| compound | space group | system | experimental value | theory | remark | result |
|---|---|---|---|---|---|---|
| Lu3Se4 | I4/mmm | - | - | r2SCAN+rVV10 | - | bulk modulus B0 76 GPa |
| C14 Laves phase ZrRu2 | - | - | volume = 16.23 Å³/atom (diffraction) | r2SCAN meta-GGA | - | cell volume per atom 16 A^3/atom |
| LiRaN | Pnma | - | - | r2SCAN+rVV10 | - | modulus of elasticity in shear 11 GPa; E 31 GPa |
| Ni12O13 | R-3 | - | - | HSE06 hybrid DFT | the magnetic order is undecided | maximum on-site magnetic moment 1.66 μ_B; net magnetization 0.00 T; energy gain of the FM state over the most stable alternative spin configuration -38 meV per magnetic atom |
| Sc15Os5C19 | P-1 | - | - | r2SCAN+rVV10 | - | spin polarization P of the electric current (P < 0 for minority spin) 0.00 %; r.m.s. velocity on the Fermi surface 2.68 10⁵ m/s; smallest unscreened plasma frequency for any polarisation direction 0.79 eV; ρ0λ 37.8 10⁻¹⁶ Ω m²; product of bulk resistivity and mean free path along the most favourable axis 15.1 10⁻¹⁶ Ω m²; resistivity times electron mean free path along the axis where the product is largest 185.4 10⁻¹⁶ Ω m² |
| C2F4 (tetrafluoroethylene) | P2_1/c | - | - | rev-vdW-DF2 | - | formation enthalpy -1.2 eV per atom |
| Ta5Fe6GeSb4 | I-4 | - | - | r2SCAN meta-GGA | - | maximum on-site magnetic moment 2.29 μ_B; net magnetization 0.02 T; abs(P(EF)) 26 %; energy gain of the FM state over the most stable alternative spin configuration -12 meV per magnetic atom |
| BeCr2S4 | Fd-3m | double counting: following, kelvin: 600 | - | r2SCAN+DMFT at 600 K | - | magnetic-ion character at the poorer band edge in DMFT, set to 0 if gapless or if a wide band determines the gap 63 % |